DFT results

Sb$_{2}$Se$_{3}$ (space group P2$_{1}$/m, #11) | DFT (PBEsol) (remark: without LO-TO splitting) | ω$_{max}$(Γ) 211 cm-1; vs expt.: Sb2Se3 (Pnma): highest zone-centre phonon 213 cm⁻¹ (at 300 K, by Raman spectroscopy, on a single crystal)
CdZn$_{2}$S$_{3}$ (space group I$\bar{4}$m2, #119), +3% biaxial strain in the (001) plane, other dimensions held | WC | theoretical lowest direct bandgap 1.295 eV
ScTa$_{5}$ (space group Cmmm, #65), on the lattice of ScMo5 | hybrid DFT (HSE06) | theoretical band gap 0.00 eV
YRhH$_{6}$ (space group R$\bar{3}$m, #166) | DFT (r2SCAN) | directionally averaged hole effective mass (harmonic mean) 0.266 mₑ
In2AlGaP2Sb2 (space group Pm) | PET-OMat-S (machine-learned potential) | bulk modulus B 51 GPa
Cs2TlInCl4 (space group P2/m) | hybrid DFT (HSE06) | atomic volume 38.7 Å³ per atom
Pb$_{4}$SSe$_{3}$ (space group R$\bar{3}$m, #166) | PET-MAD-S 1.6 (machine-learned potential) | atomic volume 28.9 Å³ per atom
InTiAl$_{2}$Sb$_{4}$ (space group I$\bar{4}$, #82) | DFT (PBEsol) | spin polarisation in the vicinity of the Fermi level 90.83 % | maximum site-projected spin moment 0.816 Bohr magnetons
Li$_{2}$TlAsI$_{6}$ (space group R$\bar{3}$, #148), +1% uniaxial strain along [0001] | r²SCAN+SOC | theoretical lowest direct bandgap 1.803 eV
TiGaSi (space group Cmcm), -1.2% biaxial strain in the (001) plane | DFT (r2SCAN) (remark: without LO-TO splitting) | ω$_{max}$(Γ) 404 cm-1
OsInO4 (space group P21/c) | DFT (PBEsol) | VRH Poisson's ratio 0.325 | aggregate compressional wave velocity V$_{P}$ 5.869 km s⁻¹ | isotropic aggregate V$_{S}$ 2.990 km s⁻¹ | θ$_{D}$ from the mean sound velocity 439.1 K
MoNi (space group Pmma), +4.5% shear strain between [001] and [100] | DFT (r2SCAN) | softest optical mode frequency at q = 0 (negative if unstable) 60.32 cm-1